First-principles data

Calculations on WMoS4 (tungsten molybdenum sulfide) [R3m] (ε_biax = -2.4% in the (0001) plane) with DFT-LDA yield a calculated electronic band gap of 0.83 eV. In the lab, Mo0.5W0.5S2 (R3m) shows a band gap of 2.2 eV (nanostructure, 1 layer, 295 K, scanning tunnelling spectroscopy).
With DFT (PBE), we obtain for HfWO4 (hafnium tungsten oxide) [P-4m2] (in the HfZrO4 lattice) an average DOS within approximately ±0.2 eV of the Fermi level of 0.882 states/eV per atom.
With DFT-LDA, we obtain for monoclinic ZrO2 [P21/c] a calculated electronic band gap of 3.55 eV. Experiment gives ZrO2 (P21/c) a band gap of 5.83 eV (monoclinic, direct).
With SevenNet-0 (machine-learned potential), we obtain for MgCdHF3 [Cmcm] a volume of 13.6 Å³/atom.
Calculations on FeCoF4 [Cmmm] with SevenNet-0 (machine-learned potential) (remark: without LO-TO splitting) yield an ω_max(Γ) of 454 cm-1.
With DFT (PBE), we obtain for the Co-Pd-Ni compound Co2PdNi2 [R-3m] (at 5 GPa) an average DOS within approximately ±0.2 eV of the Fermi level of 1.195 states/eV per atom, a spin polarization ratio near the Fermi energy of -72.51 % and a highest spin moment of any atom of 1.747 μB.
Calculations on bcc Fe [Im-3m] with EAM (force field) yield a bulk modulus B_0 of 166 GPa. In experiments on Fe (Im-3m), the bulk modulus is 169.8 GPa (293 K, soft).
With r2SCAN meta-GGA, we obtain for Ag2Se (silver selenide) [Fm-3m] a ρ of 7.500 g/cm³, an avg. NN distance r_NN of 2.767 Å, a lattice parameter a of 6.391 Å and an avg. NN distance at the Ag site (4 neighbors) of 2.767 Å. Experimentally, Ag2Se (P212121) has a density of 8.216 g/cm³ (288 K).
Calculations on ZrGeO4 [I-4m2] with DFT-LDA (remark: doubtful) yield a hole effective mass (harmonic mean over directions) of 5.243 m₀.
Calculations on TaNbP2 (tantalum niobium phosphide) [Pc] (ordering with Pc symmetry, 38% of pairs unlike) with revPBE yield a calculated electronic band gap of 0.00 eV.
Calculations on TiSiO4 [F-43m] with r2SCAN meta-GGA yield a calculated electronic band gap of 4.56 eV.
Calculations on Rb3Mg2NiF9 [P63/mmc] with PBE+U yield a highest spin moment of any atom of 1.850 μB.
With HSE06 hybrid DFT, we obtain for a 2D form of CdCuBr4 (cadmium copper bromide) a magnetic moment per atom of 0.17 μB per atom.
Calculations on InGa3Sb4 (indium gallium antimonide) [P-43m] with mBJ yield a calculated electronic band gap of 0.30 eV. Measurements on Ga0.75In0.25Sb (alloy, F-43m) find a band gap of 0.5 eV (polycrystal, 300 K, electrical and optical).
Calculations on Ba2BiNbO6 (barium bismuth niobium oxide) [P4/mmm] (at 10 GPa) with MACE-MPA-0 (machine-learned potential) yield a volume of 15.1 Å³/atom.
Calculations on MgCo6Si4Ge2 [P3m1] (ε_biax = -1% in the (0001) plane) with optB86b-vdW yield a calculated electronic band gap of 0.00 eV.